formula  space group  case  functional  remark  result  lab value
ZnSnO3  C2/m  -  PBE+D3(BJ)  doubtful  orientationally averaged effective hole mass (harmonic average) 2.265 m0  -
intermetallic PtNi₃Ga₄  R3, no. 146  -  GGA-PBE  -  density of electronic states g(E) within roughly 0.2 eV on either side of the Fermi level 0.326 states/eV per atom  -
Pd5Ge2  R-3m  -  MACE-MPA-0 (machine-learned potential)  -  C11 169.2 GPa; C12 184.8 GPa; C13 107.3 GPa; C33 113.0 GPa; C44 30.05 GPa  -
SnSi₂Ge₃  Imm2, no. 44  -  LDA  -  G_VRH 49.11 GPa; Hill-averaged Young's modulus 120.6 GPa  -
tantalum niobium oxide (TaNbO₅)  Pmc2₁, no. 26  -  GGA-PBEsol  -  d_max from O to its first coordination shell 2.103 angstrom  -
hafnium niobium tin oxide (HfNbSn₂O₈)  P-4m2, no. 115  -  LDA  doubtful  density of electronic states g(E) within roughly 0.4 eV on either side of the Fermi level 0.245 states/eV per atom  -
Ga₂NP  Cm, no. 8  +1% uniaxial strain parallel to [001]  GGA-PBEsol  -  volume per atom 15.5 Å3/atom  -
GeSe  -  sheet, -1.5% biaxial strain in its plane  GGA-PBEsol  -  electron affinity χ 3.42 eV  -
ZnCu3O4  I4mm  on the lattice of ZnSn3O4  LDA  -  theoretical band gap 0.00 eV  -
lanthanum niobate  I4₁/a, no. 88  biaxially strained by +0.5% in the (001) plane  HSE06  -  theoretical smallest direct gap 5.756 eV  unstrained LaNbO4 (monoclinic fergusonite, C2/c): band gap 4.35 eV (powder, UV-vis diffuse reflectance)
titanium iridium silicide (Ti₃IrSi₄)  Pm, no. 6  -0.75% uniaxial strain parallel to [100]  r2SCAN+D3(BJ)-ATM  -  volume per atom 14.1 Å3/atom  -
LiFe6Ge3Si  R3m  -3.6% uniaxial strain along [0001]  GGA-PBE  doubtful  strain energy 10.88 meV atom⁻¹  -
Ge₂TeSe  Pmc2₁, no. 26  -  B3PW91  -  theoretical band gap 1.17 eV  -
intermetallic Mg₂HgIn₂Bi  Pm, no. 6  -  GGA-PBEsol  -  volumetric mass density 7.798 g/cc; mean NN distance 3.042 angstrom; unit-cell edge length a 6.643 angstrom; lattice constant b 4.417 angstrom; lattice parameter c 10.01 angstrom; lattice angle β of the conventional cell 94.34 deg  -
B2 CoAl  Pm-3m  +1.5% uniaxial strain along [001]  PET-MAD-S 1.6 (machine-learned potential)  -  volume per atom 11.3 Å3/atom  -
cobalt zinc oxide (CoZnO₂)  P3m1, no. 156  biaxially strained by +2.4% in the (0001) plane  GGA-PBEsol  -  lattice strain perpendicular to the (0001) planes -3.159 %  -
GeSi₃O₈  Immm, no. 71  -4.5% uniaxial strain parallel to [010]  GGA-PBEsol  -  d_max from Si to its first coordination shell 1.849 angstrom; avg. transverse strain εT 0.618 %  -
hafnium zirconium titanium oxide (HfZrTi₂O₈)  Pm, no. 6  -  MACE-MPA-0 (machine-learned potential)  -  volume per atom 11.2 Å3/atom  -
InGa₂BN₄  P3m1, no. 156  under 4 GPa pressure  GFN1-xTB (tight binding)  -  volume per atom 11.6 Å3/atom  -
titanium aluminum nitride (Ti₃AlN)  Pm-3m, no. 221  -  MACE-MPA-0+D3(BJ) (machine-learned potential)  -  min. optical phonon freq. at Γ (imag. as negative) 208.3 cm^-1  -
intermetallic SrGa₂Al₂  Imm2, no. 44  -  LDA  -  density of electronic states g(E) within roughly 0.2 eV on either side of the Fermi level 0.240 states/eV per atom  -
delta3-molybdenum mononitride  -  -3% uniaxial strain parallel to [0001]  PET-OMAD-S (machine-learned potential)  -  volume per atom 9.7 Å3/atom  unstrained MoN (P63mc): volume 10.01 Å³/atom (diffraction)
Pb₄Te₃Se  Pm-3m, no. 221  -  RPBE  doubtful: the gap is so narrow that the bands may be crossed or inverted  theoretical smallest direct gap 0.039 eV  -
BST50  P4mm, no. 99  -  MACE-MPA-0+D3(BJ) (machine-learned potential)  -  volume per atom 12.5 Å3/atom  -
Mg₅S₂Se₂Te  I-4m2, no. 119  -  GGA-PBE  -  electron effective mass 0.21 m0  -
beta-BiI  C2/m  +3% uniaxial strain along [100]  HSE06@PBE  -  theoretical smallest direct gap 1.053 eV  unstrained BiI (C2/m): band gap 0.09 eV (ARPES)
sodium scandium bismuth antimonide (Na₂ScBiSb)  P4/nmm, no. 129  -  GGA-PBEsol  -  ΔHf -0.15 eV atom⁻¹  -
Li₄YSbO₆  C2, no. 5  -  GGA-PBEsol  -  ΔHf -2.32 eV atom⁻¹  -
HZO  P-4m2, no. 115  -0.8% uniaxial strain parallel to [001]  GGA-PBE  -  strain energy 0.706 meV atom⁻¹; uniaxial stress σ (positive in tension) -2.130 GPa  -
Mg3S2Se  P3m1  at 4 GPa  GGA-PBE  -  theoretical band gap 2.91 eV  -
intermetallic Fe₆GaBi  P-6m2, no. 187  treated as non-magnetic  GGA-PBE  -  volume per atom 12.6 Å3/atom  -
BiSbS₃  -  sheet, +6% in-plane biaxial strain  GGA-PBE  doubtful  orientationally averaged effective hole mass (harmonic average) 1.298 m0  -